{"compound": "RbMnTe₂", "space_group": "I-4m2, #119", "method": "SCAN", "N(E) within ~0.2 eV of EF [states/eV per atom]": 0.377, "⟨vF⟩ [10⁵ m/s]": 4.085, "spin polarisation near the Fermi level [%]": 100, "largest local magnetic moment (spin contribution) [μ_B]": 4.156}
{"compound": "ScTaS2Te2", "space_group": "P3m1", "method": "DFT (LDA)", "N(E) within ~0.2 eV of EF [states/eV per atom]": 0.674}
{"compound": "Cd₂AsBr", "space_group": "P-6m2, #187", "system": "constrained to the Cd₂AsI lattice", "method": "rev-vdW-DF2", "N(E) within ~0.2 eV of EF [states/eV per atom]": 0.280, "⟨vF⟩ [10⁵ m/s]": 4.072}
{"compound": "Fe₃Ag₃Ga₂", "space_group": "Pmmm, #47", "method": "DFT-PBE", "N(E) within ~0.2 eV of EF [states/eV per atom]": 0.729, "spin polarisation near the Fermi level [%]": -44.61, "largest local magnetic moment (spin contribution) [μ_B]": 2.601}
{"compound": "LaO", "space_group": "Fm-3m, #225", "system": "constrained to the CeO lattice", "method": "MS2", "N(E) within ~0.2 eV of EF [states/eV per atom]": 0.419, "⟨vF⟩ [10⁵ m/s]": 8.147}
{"compound": "AlSb", "space_group": "R-3m", "method": "DFT-PBE", "N(E) within ~0.2 eV of EF [states/eV per atom]": 0.538, "⟨vF⟩ [10⁵ m/s]": 13.11, "C11 [GPa]": 48.53, "C12 [GPa]": 58.44, "C13 [GPa]": 56.72, "C33 [GPa]": 51.01}
{"compound": "InHgB2C2", "space_group": "P-3m1", "method": "DFT-PBE", "N(E) within ~0.2 eV of EF [states/eV per atom]": 0.321}
{"compound": "SrHfZn₂", "space_group": "P4/mmm, #123", "system": "uniaxial strain ∥ [001]: -2%", "method": "DFT-PBEsol", "N(E) within ~0.2 eV of EF [states/eV per atom]": 0.631, "ΔE vs. the undeformed cell [meV/atom]": 2.196, "axial stress under uniaxial loading (tensile positive) [GPa]": -1.454}
{"compound": "ordered Zr₀.₅Hf₀.₅S₂", "space_group": "P-6m2, #187", "method": "LDA (VWN)", "remark": "doubtful", "N(E) within ~0.2 eV of EF [states/eV per atom]": 0.186}
{"compound": "AlBAs₂", "space_group": "Pmma, #51", "method": "revTPSS", "remark": "doubtful", "N(E) within ~0.2 eV of EF [states/eV per atom]": 0.044}
{"compound": "L12 PtNi3", "space_group": "Pm-3m", "method": "DFT-PBE", "N(E) within ~0.2 eV of EF [states/eV per atom]": 1.576, "spin polarisation near the Fermi level [%]": -70.34, "largest local magnetic moment (spin contribution) [μ_B]": 0.726}
{"compound": "NiAl7", "space_group": "P-6m2", "method": "DFT-PBEsol", "N(E) within ~0.2 eV of EF [states/eV per atom]": 0.394}
{"compound": "Mn₂PBr", "space_group": "P3m1, #156", "method": "DFT-r2SCAN", "remark": "not the ground state", "N(E) within ~0.2 eV of EF [states/eV per atom]": 0.441, "⟨vF⟩ [10⁵ m/s]": 2.992, "spin polarisation near the Fermi level [%]": -38.18, "largest local magnetic moment (spin contribution) [μ_B]": 4.065}
{"compound": "fluorite-type Al₂Cu", "system": "-1% isotropic strain within the (001) plane", "method": "r2SCAN+D4", "N(E) within ~0.2 eV of EF [states/eV per atom]": 0.267, "⟨vF⟩ [10⁵ m/s]": 11.77, "ΔE vs. the undeformed cell [meV/atom]": 1.779, "half-trace of the in-plane stress tensor (compression negative) [GPa]": -1.976}
{"compound": "CdHgTe2", "space_group": "P4/mmm", "method": "DFT-r2SCAN", "N(E) within ~0.2 eV of EF [states/eV per atom]": 0.411}
{"compound": "GeSi3", "space_group": "R-3m", "method": "DFT-PBEsol", "N(E) within ~0.2 eV of EF [states/eV per atom]": 0.457, "⟨vF⟩ [10⁵ m/s]": 8.247}
{"compound": "Pt₂AuAg", "space_group": "C2/m, #12", "system": "sheared by +2.25% between the [100] and [010] axes", "method": "DFT-PBEsol", "N(E) within ~0.2 eV of EF [states/eV per atom]": 0.491, "ΔE vs. the undeformed cell [meV/atom]": 0.791, "stress in shear [GPa]": 0.734}
{"compound": "HfMoN₂", "space_group": "P-6m2, #187", "method": "DFT-PBE", "N(E) within ~0.2 eV of EF [states/eV per atom]": 0.595, "⟨vF⟩ [10⁵ m/s]": 2.624}
{"compound": "Sn3Si2C3", "space_group": "P3m1", "method": "DFT-r2SCAN", "N(E) within ~0.2 eV of EF [states/eV per atom]": 0.232}
{"compound": "AgGaSSe", "space_group": "Pm", "method": "DFT (LDA)", "N(E) within ~0.2 eV of EF [states/eV per atom]": 0.363}
{"compound": "NbGeSb", "space_group": "P4/nmm, #129", "system": "uniaxial strain ∥ [110]: +1.5%", "method": "AM05", "N(E) within ~0.2 eV of EF [states/eV per atom]": 0.278}
{"compound": "MnFeNi₆", "space_group": "Pmm2, #25", "method": "DFT-PBEsol", "N(E) within ~0.2 eV of EF [states/eV per atom]": 1.023, "spin polarisation near the Fermi level [%]": -39.15, "largest local magnetic moment (spin contribution) [μ_B]": 2.949}
{"compound": "Au₂In", "space_group": "P6₃/mmc, #194", "method": "PW91", "N(E) within ~0.2 eV of EF [states/eV per atom]": 0.280}
{"compound": "NiFe", "space_group": "Pmmn, #59", "system": "+2% isotropic strain within the (001) plane", "method": "DFT (LDA)", "N(E) within ~0.2 eV of EF [states/eV per atom]": 0.958, "⟨vF⟩ [10⁵ m/s]": 2.711, "spin polarisation near the Fermi level [%]": -56.15, "largest local magnetic moment (spin contribution) [μ_B]": 2.530, "experiment": "unstrained NiFe (alloy, Fm-3m): ordered moment 2.6 μB (for Fe, neutron diffuse scattering)"}
{"compound": "ScGe", "space_group": "Cmcm, #63", "method": "DFT-r2SCAN", "N(E) within ~0.2 eV of EF [states/eV per atom]": 0.460, "⟨vF⟩ [10⁵ m/s]": 4.766}
{"compound": "TiNbS4", "space_group": "P-6m2", "method": "PBE+D3(BJ)", "N(E) within ~0.2 eV of EF [states/eV per atom]": 0.524}
{"compound": "FeB-type YPt", "system": "uniaxial strain ∥ [001]: -1.2%", "method": "DFT-r2SCAN", "N(E) within ~0.2 eV of EF [states/eV per atom]": 0.562, "ΔE vs. the undeformed cell [meV/atom]": 1.046, "axial stress under uniaxial loading (tensile positive) [GPa]": -1.142}
{"compound": "Zr₅C₂N₃", "space_group": "C2/m, #12", "system": "uniaxial strain ∥ [100]: +0.75%", "method": "DFT-PBEsol", "N(E) within ~0.2 eV of EF [states/eV per atom]": 0.277, "ΔE vs. the undeformed cell [meV/atom]": 0.890, "axial stress under uniaxial loading (tensile positive) [GPa]": 3.207}
{"compound": "La2CoSnO6", "space_group": "P4/mmm", "method": "DFT-PBEsol", "remark": "doubtful", "N(E) within ~0.2 eV of EF [states/eV per atom]": 0.163, "spin polarisation near the Fermi level [%]": -13.95, "largest local magnetic moment (spin contribution) [μ_B]": 0.563}
{"compound": "LiLaMgAs₂", "space_group": "Pmmm, #47", "system": "at 5 GPa", "method": "AM05", "remark": "doubtful", "N(E) within ~0.2 eV of EF [states/eV per atom]": 0.328}
{"compound": "IrSn₄", "space_group": "Ccce, #68", "system": "+1.5% isotropic strain within the (001) plane", "method": "revPBE", "N(E) within ~0.2 eV of EF [states/eV per atom]": 0.378}
{"compound": "InTe", "space_group": "Fm-3m, #225", "system": "at 4 GPa", "method": "DFT-PBEsol", "N(E) within ~0.2 eV of EF [states/eV per atom]": 0.407}